## HgSnCO (#160)
DFT (r2SCAN) results
atomic volume: 17 Å^3/atom

## berndtite (tin disulfide) (#164), (0001)-plane biaxial strain: -0.8%
PET-OMAD-S+D3(BJ) (machine-learned potential) results
atomic volume: 21 Å^3/atom

## Sr₈V₃Rh₂ (#115)
DFT (PBE) results
atomic volume: 35 Å^3/atom

## ordered Sn₀.₂₅Ge₀.₇₅ (#164), (0001)-plane biaxial strain: +1.6%
GFN1-xTB (tight binding) results
atomic volume: 27 Å^3/atom

## Mg₂ScNbO₆ (#123)
SevenNet-l3i5 (machine-learned potential) results
atomic volume: 13 Å^3/atom

## YSc₂InN₄ (#160), (0001)-plane biaxial strain: +1.5%
PET-MAD-S 1.6 (machine-learned potential) results
atomic volume: 13 Å^3/atom

## L12-ordered Pt₃Ni
DFT (r2SCAN) results
remark: not the ground state
atomic volume: 14 Å^3/atom

## Ga₄Al₃N₃As₄ (#160)
PET-MAD-S 1.6 (machine-learned potential) results
atomic volume: 17 Å^3/atom

## D022 TaPd3 (I4/mmm)
optB88-vdW results
atomic volume: 16 Å^3/atom
observed: volume 15.01 Å³/atom (diffraction)

## ordered Sn₀.₁₂₅Ge₀.₁₂₅Si₀.₇₅ (#160), (0001)-plane biaxial strain: +3.6%
DFT (PBE) results
atomic volume: 24 Å^3/atom

## ordered Ta₀.₅Nb₀.₅P (#123)
PET-OMAD-S (machine-learned potential) results
atomic volume: 16 Å^3/atom

## GaBNAs (#187), -1% axial strain in the [112̄0] direction
PET-OMAD-S+D3(BJ) (machine-learned potential) results
atomic volume: 15 Å^3/atom

## ordered Ge₀.₄Si₀.₆ (#166), (112̄0)-plane biaxial strain: +3%
PET-OMAD-S (machine-learned potential) results
atomic volume: 22 Å^3/atom

## KInZr₂O₆ (#123), under an applied pressure of 5 GPa
PET-MAD-S 1.6 (machine-learned potential) results
atomic volume: 13 Å^3/atom

## Pd3Ag3Sn2 (Pmm2), +1% biaxial strain in the (001) plane
DFT (PBE) results
atomic volume: 18 Å^3/atom

## CdTaVO6 (P-1)
PET-MAD-S 1.6 (machine-learned potential) results
atomic volume: 13 Å^3/atom

## ThOs2 (Fd-3m)
DFT (PBEsol) results
atomic volume: 19 Å^3/atom
observed: volume 19.04 Å³/atom (diffraction)

## SbInSe₂Te (#160)
PBE+D3(BJ) results
atomic volume: 27 Å^3/atom

## ordered Ga₀.₅Al₀.₅N (#156), -1.5% axial strain in the [0001] direction
PET-OMat-S (machine-learned potential) results
atomic volume: 11 Å^3/atom

## RuCoNiSi₆ (#44)
DFT (PBE) results
atomic volume: 14 Å^3/atom

## ordered PbZr₀.₅Ti₀.₅O₃ (#25), (010)-plane biaxial strain: +1.5%
MACE-MPA-0 (machine-learned potential) results
remark: doubtful: it relaxed to a cell whose proportions differ from the given one's by over 8%
atomic volume: 15 Å^3/atom

## Fe3PdN (Pm-3m)
MACE-MPA-0 (machine-learned potential) results
atomic volume: 11 Å^3/atom

## D023 titanium trialuminide (#139)
optB86b-vdW results
atomic volume: 16 Å^3/atom

## CsHgAs3O6 (R3)
DFT (LDA) results
atomic volume: 19 Å^3/atom

## KI (Fm-3m)
TPSS results
atomic volume: 47 Å^3/atom
observed: volume 43.78 Å³/atom (diffraction)

## Ni2InAs (Pmn21)
DFT (LDA) results
atomic volume: 14 Å^3/atom

## SrAl₂PbO₆ (#121)
DFT (r2SCAN) results
atomic volume: 11 Å^3/atom

## Ba₂SnTiO₆ (#99)
SevenNet-0 (machine-learned potential) results
atomic volume: 14 Å^3/atom

## ordered In₀.₅Ga₀.₅P₀.₅Sb₀.₅ (#25)
DFT (PBE) results
atomic volume: 29 Å^3/atom

## In₄BSb₅ (#160)
PET-OMat-S (machine-learned potential) results
atomic volume: 33 Å^3/atom

## NaNbO3 (Amm2)
DFT (r2SCAN) results
atomic volume: 12 Å^3/atom
observed: NaNbO3 (Pbcm): volume 11.88 Å³/atom (diffraction)

## 4H-zinc sulfide (#186)
DFT (PBE) results
atomic volume: 20 Å^3/atom
observed: volume 19.81 Å³/atom (4-layer polytype, diffraction)